Crystal & Symmetry & Case & Theory & Remark & Result & observed \\
\hline
TaWMoSe$_6$ & Cm & neutral vacancy on the selenium sublattice (V$_{\mathrm{Se}}$) (site 1 of 6), simulation box of 27 atoms & HSE06 hybrid DFT & - & N(E) within ~0.4 eV of E$_F$ 0.268 states/eV per atom & - \\
Hf$_2$Nb$_2$WC$_5$ & R3m & substitutional germanium on the carbon site (Ge$_{\mathrm{C}}$) (next to 6 Hf), on 1 of 20 sublattice sites & r²SCAN+SOC & - & N(E) within ~0.4 eV of E$_F$ 0.276 states/eV per atom & - \\
BSi$_2$As & I-42d & (110) face, 3.6 Å thick & PBEsol+D3(BJ) & doubtful: it includes the strain energy of another functional's geometry & surface formation energy 1.65 J m⁻² & - \\
Sc$_2$AuGa$_3$ & P3m1 & (11-20) face, 6.5 Å thick & r2SCAN meta-GGA & - & workfunction 4.29 eV & - \\
Ca$_3$InN$_3$ & P6$_3$/m & (0001) face, 7.5 Å thick & r²SCAN+SOC & - & CBM depth below vacuum 2.87 eV & - \\
Pt$_3$NiAl$_2$ & C2/m & - & DFT (PBEsol) & - & N(E) within ~0.4 eV of E$_F$ 0.412 states/eV per atom & - \\
M'-LuTaO4 & P2/c & - & BEEF-vdW & - & calculated widest band gap in the vicinity of the Fermi level 4.155 eV; calculated energy separation between the highest filled and lowest empty states 4.155 eV & - \\
MgLa$_2$Zn$_3$In$_4$ & C222 & substitutional cadmium on the indium site (Cd$_{\mathrm{In}}$) (site 2 of 3), on 1 of 12 sublattice sites & r2SCAN meta-GGA & - & N(E) within ~0.4 eV of E$_F$ 0.341 states/eV per atom & - \\
CrFe$_2$Al & P4/mmm & (110) face, 5.9 Å thick & rev-vdW-DF2 & - & N(E) within ~0.2 eV of E$_F$ 1.056 states/eV per atom; max. atomic spin moment m$_s$ 0.000 μB & - \\
BaLaNO & R3m & neutral barium on the lanthanum site (Ba$_{\mathrm{La}}$), 28-atom supercell, referenced to the pure elements & DFT-LDA & doubtful: it includes the strain energy of another functional's geometry & E$_{form}$ 2.63 eV & - \\
Sr2CoO2Cl2 & I4/mmm & - & r2SCAN meta-GGA & - & N(E) within ~0.4 eV of E$_F$ 0.098 states/eV per atom; spin polarisation near the Fermi level -41.71 %; max. atomic spin moment m$_s$ 2.420 μB & - \\
Cs2AgPbBr3Cl3 & Fmm2 & - & HSE06 hybrid DFT & - & atomic volume 33.8 Å³/atom & - \\
TiNbAl$_6$ & C2/m & (010) face, 9.5 Å thick & DFT (PBEsol) & - & N(E) within ~0.2 eV of E$_F$ 0.608 states/eV per atom & - \\
MgCd4Zn3S8 & Pm & neutral S vacancy (site 3 of 8), 32-atom cell, from the pure elements & SOGGA & doubtful: it includes the strain energy of another functional's geometry & E$_{form}$ 3.40 eV & - \\
Sr$_3$BiS$_4$ & I4/mmm & (100) face, 15.0 Å thick & MS0 & doubtful & workfunction 2.06 eV & - \\
Sc2Hf2N3 & C2/m & (110) surface, 9.1 Å film & DFT-LDA & - & workfunction 2.92 eV & - \\
Na$_4$CdAs$_2$ & R-3m & (11-20) face, 12.8 Å thick & r2SCAN meta-GGA & - & CBM depth below vacuum 3.07 eV & - \\
CaY$_2$SnN & P4/mmm & neutral nitrogen self-interstitial (N$_{\mathrm{i}}$), 30-atom supercell, referenced to the pure elements & HSE06 hybrid DFT & doubtful: it includes the strain energy of another functional's geometry & E$_{form}$ -1.33 eV & - \\
SrAuIn & Pnma & (100) face, 3.8 Å thick & r2SCAN meta-GGA & - & workfunction 3.35 eV & - \\
zinc metasilicate & Pnc2 & (010) face, 10.8 Å thick & HSE06 hybrid DFT & - & calculated min. direct gap 4.632 eV & - \\
Ag2CdGeS4 & I-42m & - & HSE06 hybrid DFT & - & calculated E$_{gap}$ 1.66 eV & Ag2CdGeS4 (Pna21): band gap 2.32 eV (UV/vis/NIR diffuse reflectance) \\
SrMn$_2$F$_6$ & P-31m & neutral lithium in an interstitial position (Li$_{\mathrm{i}}$), simulation box of 27 atoms & LAK & doubtful: the moment doesn't fit the electron count, so bands are partly filled on this k-mesh & total magnetization of the cell 30.55 μB; max. atomic spin moment m$_s$ 4.632 μB & - \\
In$_2$Al$_2$PAs$_3$ & Pmm2 & - & PBEsol+D3(BJ) & - & calculated widest band gap in the vicinity of the Fermi level 0.809 eV; calculated energy separation between the highest filled and lowest empty states 0.809 eV & - \\
Ca1 Mn1 Ni1 P2 & I-4m2 & - & DFT-LDA & without LO-TO splitting & highest optical phonon frequency at Γ 410 cm⁻¹ & - \\